| formula | symmetry | case | experiment | theory | remark | result |
|---|---|---|---|---|---|---|
| tetragonal CuBi₂O₄ | P4/ncc | - | band gap = 1.8 eV (p-type) | BEEF-vdW | not the ground state; doubtful | computed maximum gap around the Fermi energy 0.539 eV |
| tetragonal Al₃Ga₃P₄As₂ | P-4m2 | substitutional Sn on the Ga site (next to 4 As), 1 in every 12 substituted | - | BEEF-vdW | - | computed maximum gap around the Fermi energy 1.230 eV; computed energy separation between the highest filled and lowest empty states 0.000 eV |
| monoclinic Ga₄InN₅ | Cm | - | Ga4InN5 (alloy, P63mc): band gap = 2.66 eV (film, 45 nm, band-edge photoluminescence peak) | PBEsol | - | computed maximum gap around the Fermi energy 1.006 eV; computed energy separation between the highest filled and lowest empty states 1.006 eV |
| rhombohedral Al₆C₃N₂ | R-3m | substitutional Be on the Al site (next to 1 N), 1 in every 24 substituted | - | HSE06 | - | computed maximum gap around the Fermi energy 1.435 eV; computed energy separation between the highest filled and lowest empty states 0.000 eV |
| Ca2LaFeO6 | R-3 | Mn substituting for Fe, 1 in 4 | - | B3LYP | not the ground state | computed maximum gap around the Fermi energy 1.591 eV; computed energy separation between the highest filled and lowest empty states 0.709 eV; net spin magnetisation per cell 13 μ_B; max. atomic spin moment m_s 2.709 μ_B |
| orthorhombic SnGeSi₆ | Pmm2 | - | - | HSE06 | - | computed maximum gap around the Fermi energy 0.806 eV; computed energy separation between the highest filled and lowest empty states 0.806 eV |
| B3Si | Imma | S substituting for B (site 2 of 4), 1 in 48 | undoped B3Si (Imma): band gap = 2.0 eV (diffuse reflectance) | HSE06 | - | computed maximum gap around the Fermi energy 1.050 eV; computed energy separation between the highest filled and lowest empty states 0.000 eV |
| AlBN2 | Imm2 | In substituting for B (site 3 of 3), 25% In | - | HSE06+D3(BJ) | - | computed maximum gap around the Fermi energy 2.610 eV; computed energy separation between the highest filled and lowest empty states 2.610 eV |
| In6Se5S | P3m1 | - | - | HSE06+D3(BJ) | - | computed maximum gap around the Fermi energy 1.188 eV; computed energy separation between the highest filled and lowest empty states 1.188 eV |
| rhombohedral CoTlB₂O₆ | R-3 | neutral Co on the B site, 30 atoms per supercell | - | HSE06 | - | computed maximum gap around the Fermi energy 3.004 eV; computed energy separation between the highest filled and lowest empty states 3.004 eV |
| Bi5SbS4Te5 | P1 | neutral Bi-on-Te antisite (next to 2 Bi and 1 Sb), 30-atom cell | - | TM | - | computed maximum gap around the Fermi energy 0.253 eV; computed energy separation between the highest filled and lowest empty states 0.000 eV |
| Ba2Sc2O5 | Cm | - | - | evGW@r²SCAN | - | computed maximum gap around the Fermi energy 4.468 eV; computed energy separation between the highest filled and lowest empty states 4.468 eV |